## NbMoCo4 (space group #216), under biaxial strain of -3.6% in the (001) plane, other dimensions fixed
DFT (PBEsol) results
density of states within about 0.2 eV of the Fermi level: 1.623 states/eV per atom
energy relative to the unstrained cell: 67.50 meV/atom
mean in-plane stress, positive in tension: -27.32 GPa

## orthorhombic platinum monogermanide, under biaxial strain of +2.25% in the (001) plane, other dimensions fixed
rSCAN results
density of states within about 0.2 eV of the Fermi level: 0.238 states/eV per atom

## ordered Ga1.5Al0.5O3 (space group #146), (0001) biaxial strain, ε = +1.5%
DFT (PBE) results
hole mass (harmonic mean over directions): 1.706 m_e
energy relative to the unstrained cell: 5.795 meV/atom
mean in-plane stress, positive in tension: 6.546 GPa

## Sn3P4 (space group #176)
DFT (PBEsol) results
energy of formation: 0.3 eV/atom

## MoVS4 (space group P-6m2)
DFT-LDA results
net moment: 0.0 μB/atom

## ordered Ta0.5Nb0.5C (space group #166), under an applied pressure of 6 GPa
PET-OMat-S (machine-learned potential) results
volume: 11 Å³/atom

## BaIrAgIn2 (space group #107), +1% uniaxial deformation along [110]
DFT (PBEsol) results
volume: 24 Å³/atom

## MgZn5O6 (space group R3)
HSE06 hybrid DFT results
computed band gap: 2.9 eV

## InBSb2 (space group #160), under an applied pressure of 4.5 GPa
DFT (PBEsol) results
computed band gap: 0.0 eV

## ordered In0.25Al0.75P0.25As0.75 (space group #6), -0.8% uniaxial deformation along [001]
PBE+D4 results
hole mass (harmonic mean over directions): 0.241 m_e

## CoNiCu2 (space group #65)
MACE-MPA-0 (machine-learned potential) results
energy of formation: 0.1 eV/atom

## MnPtSb (space group #216)
AM05 results
energy of formation: -0.3 eV/atom

## LiAuSb (space group #129)
BLYP results
computed band gap: 0.0 eV

## Ni (space group Fm-3m)
DFT-LDA results
elastic constant C12: 213.8 GPa
elastic constant C44: 157.0 GPa
largest spin moment on one atom: 0.618 μB
Poisson's ratio (Hill average): 0.310
longitudinal speed of sound in a polycrystal: 6.518 km/s
transverse speed of sound in a polycrystal: 3.421 km/s
observed: C12 153 GPa (fcc, 300 K), C44 124.7 GPa (fcc), ordered moment 0.62 μB (for Ni, neutron scattering), Poisson's ratio 0.31 (293 K), longitudinal speed of sound 6040 m/s (298 K), transverse speed of sound 3 km/s (approximate)

## FeAlO3 (space group #155), under an applied pressure of 4 GPa
rigid-ion Morse (force field) results
remark: without LO-TO splitting
top optical phonon: 907 cm-1

## CdMnSSe (space group #8)
SevenNet-0 (machine-learned potential) results
volume: 26 Å³/atom

## cubic dimagnesium germanide, under an applied pressure of 1.5 GPa
PET-MAD-S 1.6 (machine-learned potential) results
volume: 21 Å³/atom

## ZrTi3V2N6 (space group Pmm2)
DFT-LDA results
computed band gap: 0.0 eV

## tantalum diarsenide (TaAs2) (space group #180)
r2SCAN+SOC results
volume: 17 Å³/atom

## Au (space group Fm-3m)
r2SCAN+rVV10 results
volume: 17 Å³/atom
observed: volume 16.96 Å³/atom (diffraction)

## AgReS4 (space group #227)
DFT (PBE) results
density: 4.386 g/cm³
mean distance to the nearest neighbour: 2.216 Å
lattice constant a: 10.86 Å
mean distance from the Ag site to its 12 nearest neighbours: 3.877 Å

## ordered Cd0.4Mg0.4Zn0.2Te (space group #160)
mBJ results
hole mass (harmonic mean over directions): 0.421 m_e

## Zr4Co7Ge6 (space group #229), +1.5% uniaxial deformation along [001]
MACE-MPA-0 (machine-learned potential) results
energy relative to the unstrained cell: 2.112 meV/atom
uniaxial stress, positive in tension: 3.088 GPa

## CsKMoF6 (space group #216)
DFT-LDA results
lattice constant a: 8.462 Å
density: 4.187 g/cm³
mean distance to the nearest neighbour: 2.178 Å
shortest distance from F to its first shell of neighbours: 1.944 Å
longest distance from F to its first shell of neighbours: 1.944 Å

## TiSiC2 (space group P3m1)
DFT (PBE) results
elastic constant C33: 356.1 GPa
elastic constant C44: 39.68 GPa
Poisson's ratio (Hill average): 0.315
longitudinal speed of sound in a polycrystal: 8.959 km/s
transverse speed of sound in a polycrystal: 4.655 km/s
elastic Debye temperature: 680.8 K

## MgCo6P4 (space group #187), +1% uniaxial deformation along [0001]
DFT-LDA results
density of states within about 0.4 eV of the Fermi level: 0.586 states/eV per atom

## RuMn (space group #221)
WC results
density of states within about 0.2 eV of the Fermi level: 0.636 states/eV per atom
mean Fermi velocity: 5.009 10⁵ m/s
spin polarisation near the Fermi level: 66.08 %
largest spin moment on one atom: 2.854 μB

## BiSbSeTe2 (space group Cm), +1% biaxial strain in the (001) plane
r2SCAN0 results
computed smallest direct gap: 1.198 eV

## Cd6S3Se2Te (space group Cm)
DFT (PBEsol) results
shortest distance from Te to its first shell of neighbours: 2.755 Å
longest distance from Te to its first shell of neighbours: 2.787 Å

## LiInOTe (space group #25)
DFT-LDA results
longest distance from O to its first shell of neighbours: 2.113 Å

## TaNbV3Mn (space group #160), under biaxial strain of +2% in the (0001) plane, other dimensions fixed
PET-MAD-S 1.6 (machine-learned potential) results
energy relative to the unstrained cell: 14.58 meV/atom
mean in-plane stress, positive in tension: 7.934 GPa

## Al7As6Sb (space group #119)
GFN1-xTB (tight binding) results
lowest optical phonon at the zone centre (negative if imaginary): -36.45 cm⁻¹